Calculated properties

Within PBEsol, rhombohedral In5GaAlP7 (R3m, no. 160) is found to have a computed widest gap near the Fermi level of 0.616 eV and a computed gap between filled and empty levels of 0.616 eV.

As measured, undoped AgAlO2 (Pna21) has a band gap of 2.83 eV. The point defect Br_O (2-fold site) in orthorhombic AgAlO2 (1 in 16) was studied in PBEsol, where its computed widest gap near the Fermi level equals 0.536 eV and its computed gap between filled and empty levels equals 0.000 eV.

Na3POS3 (Cmc21) was studied in r2SCAN+rVV10, where its computed widest gap near the Fermi level equals 3.373 eV and its computed gap between filled and empty levels equals 3.373 eV.

Within HSE06, Hg substituting for Au in CsAuZnTe2 (Cmme) (25% Hg) is found to have a computed widest gap near the Fermi level of 1.123 eV and a computed gap between filled and empty levels of 0.000 eV.

When undoped MgWO4 (wolframite, monoclinic, P2/c) is measured, the band gap is 4.06 eV. Within v2-sregTM, Bi substituting for W in wolframite-type MgWO4 (P2/c) (1 in 8) is found to have a computed widest gap near the Fermi level of 2.574 eV and a computed gap between filled and empty levels of 0.000 eV.

Within HSEsol, K2SrZn2S4 (C2/m) is found to have a computed widest gap near the Fermi level of 3.095 eV and a computed gap between filled and empty levels of 3.095 eV.

Cu2HgSnTe4 (I-42m) was studied in B3LYP, where its computed widest gap near the Fermi level equals 0.551 eV and its computed gap between filled and empty levels equals 0.551 eV.

Ga substituting for As in Ag3AsS4 (Pmn21) (1 in 4) was studied in HSE06 (remark: doubtful), where its computed widest gap near the Fermi level equals 1.330 eV.

Se substituting for P in Al8PAs7 (R3) (1 in 4) was studied in vdW-DF2, where its computed widest gap near the Fermi level equals 0.575 eV and its computed gap between filled and empty levels equals 0.000 eV.

Experimentally, undoped MgTiO3 (R-3) has a band gap of 3.7 eV (298 K). The point defect Sc_Ti in LiNbO3-type MgTiO3 (1 in 8) was studied in HSE06, where its computed widest gap near the Fermi level equals 4.642 eV, its computed gap between filled and empty levels equals 0.000 eV, its net spin moment of the cell equals 1 μB and its largest spin moment on one atom equals 0.158 μB.

Within PBEsol, Ta substituting for Nb in KNaLaNbO5 (P4/nmm) (1 in 4) is found to have a computed widest gap near the Fermi level of 3.608 eV and a computed gap between filled and empty levels of 3.608 eV.

monoclinic ordered Mg0.375Cd0.125Zn0.5O (C2, no. 5) was studied in DSH, where its computed widest gap near the Fermi level equals 4.748 eV and its computed gap between filled and empty levels equals 4.748 eV.

Within AM05, monoclinic Ca2LaNbO6 (Pc, no. 7) is found to have a computed widest gap near the Fermi level of 3.569 eV and a computed gap between filled and empty levels of 3.569 eV.

The point defect Y_Ba (7-fold site) in orthorhombic Ba2SiO4 (1 in 8) was studied in HSE06, where its computed widest gap near the Fermi level equals 6.017 eV and its computed gap between filled and empty levels equals 0.000 eV.

A neutral Nb interstitial in Ba3MgTaNbO9 (P3m1) (30-atom cell) was studied in GW (G0W0 from r2SCAN), where its computed widest gap near the Fermi level equals 1.765 eV and its computed gap between filled and empty levels equals 1.047 eV.

A neutral Se vacancy (site 1 of 3) in Cs2GeSe4 (P-1) (28-atom cell) was studied in DD-RSH-CAM, where its computed widest gap near the Fermi level equals 3.225 eV and its computed gap between filled and empty levels equals 3.225 eV.

The point defect Sn_Sb (next to 4 Ga) in orthorhombic ordered Ga0.75Al0.25Sb (C2221, no. 20) (1 in 16) was studied in HSE06, where its computed widest gap near the Fermi level equals 0.852 eV and its computed gap between filled and empty levels equals 0.000 eV.

As measured, CaSnO3 (R-3) has a band gap of 4.4 eV (powder, optical absorption). rhombohedral CaSnO3 (R-3, no. 148) was studied in HSE12, where its computed widest gap near the Fermi level equals 5.290 eV and its computed gap between filled and empty levels equals 5.290 eV.

The point defect V_In^{×} (site 2 of 2) in rhombohedral CsYIn2Br6 (R3, no. 146) (30-atom cell) was studied in DD-r2SCANH (remark: doubtful), where its computed widest gap near the Fermi level equals 2.243 eV.

Measurements on undoped Ag2CdGeS4 (orthorhombic) find a band gap of 2.32 eV. Within PBE0, the point defect Te_S (site 1 of 3) in wurtz-stannite Ag2CdGeS4 (1 in 16) is found to have a computed widest gap near the Fermi level of 2.087 eV and a computed gap between filled and empty levels of 2.087 eV.

As measured, undoped YVO4 (I41/amd) has a band gap of 3.78 eV (optical absorption). Within HSE06, Sc substituting for V in scheelite-type YVO4 (I41/a) (1 in 4) is found to have a computed widest gap near the Fermi level of 1.946 eV, a computed gap between filled and empty levels of 1.744 eV, a net spin moment of the cell of 2 μB and a largest spin moment on one atom of 0.695 μB.

Within HSE06, In4Al3AsSb6 (Cm) is found to have a computed widest gap near the Fermi level of 0.921 eV and a computed gap between filled and empty levels of 0.921 eV.

The point defect Ge_O (4-fold site) in tetragonal Sr3SiO5 (P4/ncc, no. 130) (1 in 20) was studied in PBEsol, where its computed widest gap near the Fermi level equals 1.445 eV and its computed gap between filled and empty levels equals 1.445 eV.

The point defect V_O^{×} in rhombohedral SrLa2RuO6 (R-3, no. 148) (30-atom cell) was studied in HSE06, where its computed widest gap near the Fermi level equals 1.643 eV, its computed gap between filled and empty levels equals 1.643 eV, its net spin moment of the cell equals 6 μB and its largest spin moment on one atom equals 1.458 μB.

The point defect V_S^{×} (site 1 of 2) in triclinic Sb6S2Se4Te3 (P1, no. 1) (30-atom cell) was studied in evGW@r2SCAN (remark: doubtful), where its computed widest gap near the Fermi level equals 0.291 eV and its computed gap between filled and empty levels equals 0.291 eV.

The point defect P_Al^{×} (site 5 of 5) in triclinic InAl5P2Sb4 (P1, no. 1) (36-atom cell) was studied in PBEsol0, where its computed widest gap near the Fermi level equals 1.790 eV and its computed gap between filled and empty levels equals 1.790 eV.

BaPbHf2O6 (Amm2) was studied in r2SCAN, where its computed widest gap near the Fermi level equals 4.221 eV and its computed gap between filled and empty levels equals 4.221 eV.

The point defect He_i^{×} in cubic Li9NS3 (Pm-3m, no. 221) (52-atom cell) was studied in B1WC, where its computed widest gap near the Fermi level equals 3.429 eV and its computed gap between filled and empty levels equals 3.429 eV.

Within HSE06, ZnIn2VO6 (P1) is found to have a computed widest gap near the Fermi level of 2.898 eV, a computed gap between filled and empty levels of 2.898 eV and a largest spin moment on one atom of 0.812 μB.

trigonal Hf2SnSSe5 (P3m1, no. 156) was studied in LDA, where its computed widest gap near the Fermi level equals 0.287 eV and its computed gap between filled and empty levels equals 0.287 eV.

orthorhombic InNbO4 (Pnc2, no. 30) was studied in B1WC, where its computed widest gap near the Fermi level equals 4.769 eV and its computed gap between filled and empty levels equals 4.769 eV.

BaMnS2O8 (R-3) was studied in HSE06, where its computed widest gap near the Fermi level equals 6.310 eV, its computed gap between filled and empty levels equals 6.310 eV and its largest spin moment on one atom equals 4.514 μB.